Computed values

1. disodium hexachloropalladate, two-dimensional (2D) nanosheet: optB86b-vdW valence band maximum below the vacuum level 7.92 eV
2. In4Bi (space group C2/m), (001) surface, 16.5 Å film: GGA-PBEsol surface energy σ 0.45 J m-2
3. Mg3In2Ge3N8 (space group P-4, no. 81), Al_Ge (site 2 of 2), 1 in 6: DSH (remark: doubtful: the run may have ended in a false, metastable or unconverged electronic or spin state) calculated largest gap near EF 1.959 eV, calculated energy separation between the highest filled and lowest empty states 0.000 eV, max. atomic spin moment ms 0.207 μB
4. Y6AsN2S2 (space group C2/m): GGA-PBEsol average DOS within approximately ±0.4 eV of the Fermi level 0.369 states/eV per atom, Hill-averaged shear modulus GH 63.11 GPa, modulus of elasticity (Hill average) 156.7 GPa, Poisson's ratio (Voigt–Reuss–Hill average) 0.242, polycrystalline longitudinal elastic wave velocity vl 5.882 km s⁻¹, polycrystalline shear wave velocity 3.433 km s⁻¹
5. Pt2Pd (110) (space group I4/mmm, no. 139), 7.8 Å film: HSE calculated energy gap 0.00 eV
6. Sr4O3F2 (space group C2/m), (010) surface, 3.6 Å film: r²SCAN electron affinity 0.93 eV
7. Pd8AgZn2, (010) slab, about 10 Å thick (on the ordered crystal's own axes), with Pt for the outermost Pd: HSE average DOS within approximately ±0.2 eV of the Fermi level 0.667 states/eV per atom
8. Ba2Ag4InSn3 (space group C222, no. 21), Cd_Sn (5-fold site), 1 in 9: HSE average DOS within approximately ±0.4 eV of the Fermi level 0.422 states/eV per atom
9. Zr2Co2Al (010) (space group Immm, no. 71), 7.8 Å film: r2SCAN+rVV10 average DOS within approximately ±0.2 eV of the Fermi level 0.645 states/eV per atom
10. Ta2NbRu2Cu, (110) slab, about 8 Å thick, with Co for the outermost Ru: HSE calculated energy gap 0.00 eV
11. YZr3N4 (space group Pm-3m, no. 221): HSE average DOS within approximately ±0.4 eV of the Fermi level 0.244 states/eV per atom
12. Ti3CN2 (001) (space group P4/nmm, no. 129), 12.7 Å film: PBEsol+DMFT largest local d moment surviving at long times in the paramagnet 0.090 μB, max. d-shell μ_inst 1.456 μB, effective mass enhancement 1.159
13. LaRhSn2 (space group Cmcm), (001) surface, 4.6 Å film: r²SCAN workfunction 3.96 eV
14. YAg6Al4 (space group P-6m2, no. 187), neutral Ag_i, 33-atom cell, from the pure elements: GGA-PBEsol formation energy E_f 1.66 eV
15. AgGaGeSe4 (space group I-4, no. 82), Ni_Ga, 1 in 5: MS0 (remark: doubtful) calculated largest gap near EF 0.641 eV; vs measured: undoped Ag0.5Ga0.5Ge0.5Se2 (alloy, I-42d): band gap 1.85 eV (optical absorption)
16. ScPd2Cu (100) (space group I4/mmm, no. 139), 4.0 Å film: BEEF-vdW workfunction 4.15 eV